DFT results

1. ordered Sr$_2$ZnSb$_{0.5}$As$_{0.5}$Bi (Cm): PET-OMAD-S (machine-learned potential) (remark: without LO-TO splitting) highest phonon wavenumber at q = 0 (without LO–TO splitting) 216 cm-1
2. BaCu3O4 (Cmmm), +4.5% uniaxial strain along [001], other dimensions held: PBEsol (remark: without LO-TO splitting) highest phonon wavenumber at q = 0 (without LO–TO splitting) 547 cm-1
3. MgLaPd2Al (I-4m2): HSEsol (remark: without LO-TO splitting) highest phonon wavenumber at q = 0 (without LO–TO splitting) 309 cm-1
4. CuF$_3$ (C2/m), -2.4% (001) biaxial strain, out-of-plane dimension fixed: PET-OMat-S+D3(BJ) (machine-learned potential) (remark: without LO-TO splitting) highest phonon wavenumber at q = 0 (without LO–TO splitting) 504 cm-1
5. CuSc2O (R3m), -3% biaxial strain in the (0001) plane: PBEsol (remark: without LO-TO splitting) highest phonon wavenumber at q = 0 (without LO–TO splitting) 418 cm-1
6. IrPd$_3$Zn$_4$ (P4/mmm): PBEsol (remark: without LO-TO splitting) highest phonon wavenumber at q = 0 (without LO–TO splitting) 221 cm-1
7. Cu2ZnGeTe3S (Cm), +2.4% uniaxial strain along [010]: PBEsol (remark: without LO-TO splitting) highest phonon wavenumber at q = 0 (without LO–TO splitting) 301 cm-1
8. scheelite ScVO$_4$, -0.75% (001) biaxial strain: PBEsol (remark: without LO-TO splitting) highest phonon wavenumber at q = 0 (without LO–TO splitting) 830 cm-1; vs experimental value: unstrained ScVO4 (I41/a): highest zone-centre phonon 826.1 cm⁻¹ (powder, Raman)
9. NaYAs$_2$O$_7$ (C2): SevenNet-l3i5 (machine-learned potential) (remark: without LO-TO splitting) highest phonon wavenumber at q = 0 (without LO–TO splitting) 868 cm-1
10. GeSi2 (Imma), -0.5% uniaxial strain along [010]: PBEsol (remark: without LO-TO splitting) highest phonon wavenumber at q = 0 (without LO–TO splitting) 497 cm-1
11. Y2Au2Al (Cmmm): HSE06 (remark: without LO-TO splitting) highest phonon wavenumber at q = 0 (without LO–TO splitting) 278 cm-1
12. LaCuOS (P4/nmm): r2SCAN (remark: without LO-TO splitting) highest phonon wavenumber at q = 0 (without LO–TO splitting) 469 cm-1
13. SrAuNiZn (R3m): MACE-MPA-0 (machine-learned potential) (remark: without LO-TO splitting) highest phonon wavenumber at q = 0 (without LO–TO splitting) 174 cm-1
14. Ca2AuSi (Fm-3m): HSE06 (remark: without LO-TO splitting) highest phonon wavenumber at q = 0 (without LO–TO splitting) 216 cm-1
15. LaBiO2Se (P21/m), -1.5% uniaxial strain along [001]: PBEsol (remark: without LO-TO splitting) highest phonon wavenumber at q = 0 (without LO–TO splitting) 441 cm-1
16. Sb$_6$GaP$_4$As$_3$ (R3m), keeping the In$_6$GaP$_4$As$_3$ lattice: r2SCAN (remark: without LO-TO splitting) highest phonon wavenumber at q = 0 (without LO–TO splitting) 281 cm-1
17. cinnabar-type HgO: rev-vdW-DF2 (remark: without LO-TO splitting) highest phonon wavenumber at q = 0 (without LO–TO splitting) 539 cm-1
18. L1₂-ordered Pt$_3$Ag, uniaxial strain ∥ [001]: -1.6%: PBEsol (remark: without LO-TO splitting) highest phonon wavenumber at q = 0 (without LO–TO splitting) 209 cm-1
19. Zr$_4$AgGa (I422), uniaxial strain ∥ [100]: -1.6%: MACE-MPA-0 (machine-learned potential) (remark: without LO-TO splitting) highest phonon wavenumber at q = 0 (without LO–TO splitting) 155 cm-1
20. ordered Hg$_{0.25}$Zn$_{0.75}$S (P$\bar{4}$3m): PET-OMAD-S (machine-learned potential) (remark: without LO-TO splitting) highest phonon wavenumber at q = 0 (without LO–TO splitting) 313 cm-1
21. BaPtZnIn (R3m), uniaxial strain ∥ [0001]: +0.75%: r2SCAN (remark: without LO-TO splitting) highest phonon wavenumber at q = 0 (without LO–TO splitting) 184 cm-1
22. ilmenite NiTiO$_3$, uniaxial strain ∥ [0001]: -1%: HSE06 (remark: not the ground state; without LO-TO splitting) highest phonon wavenumber at q = 0 (without LO–TO splitting) 725 cm-1; vs experimental value: unstrained NiTiO3 (R-3): highest zone-centre phonon 705 cm⁻¹ (powder, Raman spectroscopy)
23. Cu$_6$SnWSe$_4$S$_4$ (Imm2), +2.4% (010) biaxial strain, out-of-plane dimension fixed: PBEsol (remark: without LO-TO splitting) highest phonon wavenumber at q = 0 (without LO–TO splitting) 425 cm-1
24. M-YTaO4 (C2/c), at 1.5 GPa: MACE-MPA-0 (machine-learned potential) (remark: without LO-TO splitting) highest phonon wavenumber at q = 0 (without LO–TO splitting) 786 cm-1; vs experimental value: YTaO4 (C2/c) at ambient pressure: highest zone-centre phonon 825 cm⁻¹ (powder, Raman at room temperature)
25. HfZrMoGa (P4mm): HSE06 (remark: without LO-TO splitting) highest phonon wavenumber at q = 0 (without LO–TO splitting) 231 cm-1
26. Cd3As2O8 (P-1): r2SCAN (remark: without LO-TO splitting) highest phonon wavenumber at q = 0 (without LO–TO splitting) 842 cm-1
27. La$_3$Se$_2$SF$_3$ (R32): PBEsol (remark: without LO-TO splitting) highest phonon wavenumber at q = 0 (without LO–TO splitting) 341 cm-1
28. SrCaPt$_2$Ga (Imm2), -1.5% (010) biaxial strain, out-of-plane dimension fixed: r2SCAN (remark: without LO-TO splitting) highest phonon wavenumber at q = 0 (without LO–TO splitting) 226 cm-1
29. ordered CaSn$_{0.5}$Ge$_{0.5}$Se$_2$ (P2/m): MACE-MPA-0 (machine-learned potential) (remark: without LO-TO splitting) highest phonon wavenumber at q = 0 (without LO–TO splitting) 201 cm-1
30. ZnGa2SiAs4 (I-42m), -1% biaxial strain in the (100) plane: r2SCAN (remark: without LO-TO splitting) highest phonon wavenumber at q = 0 (without LO–TO splitting) 391 cm-1
31. Cu$_3$InC (Pm$\bar{3}$m), keeping the Ni$_3$InC lattice: SevenNet-l3i5 (machine-learned potential) (remark: without LO-TO splitting) highest phonon wavenumber at q = 0 (without LO–TO splitting) 638 cm-1
32. RuRh2Al4 (Cmmm): PBEsol (remark: without LO-TO splitting) highest phonon wavenumber at q = 0 (without LO–TO splitting) 376 cm-1